First-principles data

BrH$_2$I$_3$Tl$_2$ (space group Fmm2, orthorhombic), (001) plane strained biaxially by +0.5% / LDA / strain-induced change in total energy: 0.114 meV atom⁻¹ / average in-plane stress (tensile positive): 0.187 GPa
CaMg$_3$Se$_4$ (space group Cm, monoclinic) / vdW-DF-cx / atomic volume: 29 Å3/atom
CdHgBe5S7 (space group R3m) / PBEsol / ΔH$_f$: -0.8 eV atom⁻¹
CaAg2S2 (space group P-3m1) / SCAN+rVV10 / ΔH$_f$: -1.1 eV atom⁻¹
ordered Sc$_{0.5}$Al$_{0.5}$N (space group P3m1, trigonal), -1.5% strain applied along the [11$\bar{2}$0] axis / HSE06 / computed bandgap: 4.4 eV
TeZn (space group F$\bar{4}$3m, cubic), +3% shear, axes [110] and [001] / r2SCAN+D3(BJ) / computed minimum vertical band gap: 1.843 eV [observed: unstrained TeZn (F-43m): band gap = 2.39 eV (2 K)]
Si (space group Ia-3), -1.6% biaxial strain in the (001) plane / r2SCAN / atomic volume: 18 Å3/atom [observed: unstrained Si (Ia-3): volume = 18.26 Å³/atom (diffraction)]
CuNiSi$_2$Zr (space group I$\bar{4}$m2, tetragonal) / LDA / ΔH$_f$: -0.7 eV atom⁻¹
Au$_2$InY (space group I4/mmm, tetragonal) / r2SCAN+rVV10 / mean density of states in a window of roughly ±0.4 eV centred on E$_F$: 0.382 states/eV per atom
Sn5GeSi3C (space group Cm), -3% biaxial strain in the (001) plane / HSE06 / computed bandgap: 0.0 eV
AuCu$_2$PS$_4$ (space group I$\bar{4}$2m, tetragonal) / PBEsol / computed minimum vertical band gap: 0.729 eV
Ba2CaScSb2 (space group P-4m2) / optB88-vdW / atomic volume: 36 Å3/atom
WAs2 (space group C2/m), +1% uniaxial strain along [010] / PET-OMat-S (machine-learned potential) / atomic volume: 17 Å3/atom
AgCdAsO4 (space group I-4) / PBEsol / computed minimum vertical band gap: 0.911 eV
Au$_8$CrZr (space group P4/m, tetragonal) / r2SCAN / computed bandgap: 0.0 eV
HfPdZr$_2$ (space group P4/mmm, tetragonal) / HSE06 (remark: without LO-TO splitting) / top zone-centre optical mode: 178 1/cm